First-principles data

Within r²SCANh, Ca2NbN3 [No. 36] is found to have a calculated widest gap near the Fermi level of 3.829 eV and a calculated gap between filled and empty levels of 3.829 eV.
A Mo substitutional on Se (MoSe) (site 2 of 2) in γ-GaSe (on 1 of 14 sublattice sites) was studied in HSE06+SOC (remark: doubtful), where its calculated widest gap near the Fermi level equals 0.787 eV and its calculated gap between filled and empty levels equals 0.787 eV. Experimentally, undoped GaSe (R3m) has a band gap of 2.0 eV.
Within HSE06 hybrid DFT, ZrTi2GeO8 [No. 8] is found to have a calculated widest gap near the Fermi level of 4.128 eV and a calculated gap between filled and empty levels of 4.128 eV.
Within HSE06 hybrid DFT, a Te substitutional on In (TeIn) (site 1 of 2) in c-In2O3 (on 1 of 16 sublattice sites) is found to have a calculated widest gap near the Fermi level of 1.691 eV and a calculated gap between filled and empty levels of 0.000 eV. In the lab, In2O3 (Ia-3) shows an optical gap of 3.75 eV (undoped).
Within HSE06 hybrid DFT, BaSr11Ti2O16 [No. 47] is found to have a calculated widest gap near the Fermi level of 4.283 eV and a calculated gap between filled and empty levels of 4.283 eV.
A Sr substitutional on Ca (SrCa) in cubic CaSiO3 perovskite (on 1 of 8 sublattice sites) was studied in HSE06 hybrid DFT, where its calculated widest gap near the Fermi level equals 5.761 eV and its calculated gap between filled and empty levels equals 5.761 eV.
Pb substituting for Zr in c-Zr3N4 [I-43d] (1 in 12) was studied in HSE06 hybrid DFT, where its calculated widest gap near the Fermi level equals 1.454 eV and its calculated gap between filled and empty levels equals 1.454 eV. Measurements on undoped Zr3N4 (cubic Th3P4 type, I-43d) find a band gap of 1.6 eV (direct; spectroscopy combined with theory, soft X-ray spectroscopy).
cubic ZrV2O7 [No. 205] was studied in PBE0, where its calculated widest gap near the Fermi level equals 4.898 eV and its calculated gap between filled and empty levels equals 4.898 eV. In experiments on it, the optical gap is 2.05 eV (ceramic, 298 K, UV-vis absorption).
Ga5Al3Sb8 [No. 6] was studied in r2SCAN meta-GGA, where its calculated widest gap near the Fermi level equals 0.628 eV and its calculated gap between filled and empty levels equals 0.628 eV.
Within DD-r²SCANH, an O substitutional on S (OS) (2-fold site) in PdGeS2Se [No. 12] (on 1 of 12 sublattice sites) is found to have a calculated widest gap near the Fermi level of 2.113 eV and a calculated gap between filled and empty levels of 2.113 eV.
Within HSE06 hybrid DFT, Pb substituting for As in IrAs3 [Im-3] (1 in 24) is found to have a calculated widest gap near the Fermi level of 0.489 eV and a calculated gap between filled and empty levels of 0.000 eV.
A Si substitutional on Se (SiSe) in B3 BeSe (on 1 of 27 sublattice sites) was studied in HSE06 hybrid DFT, where its calculated widest gap near the Fermi level equals 1.603 eV, its calculated gap between filled and empty levels equals 0.000 eV, its net spin moment of the cell equals 2 μB and its largest spin moment on one atom equals 0.505 μB. In experiments on undoped BeSe (F-43m), the band gap is 4.0 eV.
A Cd substitutional on Hg (CdHg) (site 2 of 2) in MgHg2Zn3Te6 [No. 156] (on 1 of 8 sublattice sites) was studied in HSE06 hybrid DFT, where its calculated widest gap near the Fermi level equals 1.222 eV and its calculated gap between filled and empty levels equals 1.222 eV.
Within revM06, MgZnSSe [No. 6] is found to have a calculated widest gap near the Fermi level of 4.648 eV and a calculated gap between filled and empty levels of 4.648 eV.
A Zr substitutional on Zn (ZrZn) in ilmenite-type ZnGeO3 (on 1 of 8 sublattice sites) was studied in HSE06 hybrid DFT, where its calculated widest gap near the Fermi level equals 2.638 eV and its calculated gap between filled and empty levels equals 1.906 eV.
Within HISS, a neutral Pd-on-Se antisite in a sheet of PdSeO3 (40-atom cell) is found to have a calculated widest gap near the Fermi level of 1.997 eV and a calculated gap between filled and empty levels of 1.997 eV.